| Compound | Symmetry | System | Functional | Calculated E_g (direct) [eV] | experiment |
|---|---|---|---|---|---|
| NaNCO | R3m | +2% biaxial (0001) strain at constant perpendicular cell length | r2SCAN meta-GGA | 5.130 | - |
| 4H-C | - | - | r2SCAN+D3(BJ) | 5.581 | C (diamond, Fd-3m): smallest direct gap = 7.2 eV (298 K) |
| rocksalt SrTe | - | under biaxial strain of +2.4% in the (110) plane | PBE0@PBE | 3.804 | unstrained SrTe (Fm-3m): smallest direct gap = 3.6 eV (optical spectroscopy) |
| sanmartinite (ZnWO4) | - | - | HSE06@PBE | 4.748 | - |
| ScYN2 | P4/nmm | lattice fixed to that of ScInN2 | HSE06 hybrid DFT | 0.857 | - |
| LiBaAs | P-6m2 | - | HSE06 hybrid DFT | 1.225 | - |
| BN | P-6m2 | pressurized to 3 GPa | PBE0 | 6.478 | BN (hexagonal layered, P63/mmc): smallest direct gap = 6.36 eV (film, 300 K, photocurrent excitation spectroscopy) |
| ZnTe | - | under biaxial strain of +0.5% in the (001) plane | PBE0 | 2.853 | unstrained ZnTe (F-43m): band gap = 2.26 eV |
| AlBAs2 | R3m | - | GW (G0W0 from PBE) | 1.321 | - |
| half-Heusler ScAuSn | F-43m | at 1 GPa | WC | 1.409 | - |
| CaAl2C2 | P-3m1 | - | PBE0@PBE | 3.534 | - |
| CuAu-ordered Ga2PAs | - | +2.25% biaxial (001) strain at constant perpendicular cell length | PBE0@PBE | 2.142 | GaP0.5As0.5 (alloy, F-43m): smallest direct gap = 2.04 eV (polycrystal, 1e+17 carriers per cm³, 300 K, electroreflectance) |
| zincblende AlP | - | under biaxial strain of -1.5% in the (001) plane | DFT (PBE) | 3.137 | unstrained AlP (F-43m): smallest direct gap = 3.62 eV |
| rhombohedral NaN3 | - | pressurized to 3 GPa | HSE06@PBE | 5.669 | - |
| InAlP2 | P3m1 | -1.5% biaxial strain in the (0001) plane | GW (G0W0 from PBE) | 2.392 | In0.5Al0.5P (zincblende random alloy, F-43m): smallest direct gap = 2.6 eV (film, low-temperature optical absorption) |
| rock-salt SrSe | Fm-3m | -0.75% uniaxial strain along [001] | HSE06 hybrid DFT | 3.659 | unstrained SrSe (NaCl type, Fm-3m): smallest direct gap = 4.47 eV (single crystal, 2 K, direct gap at X point) |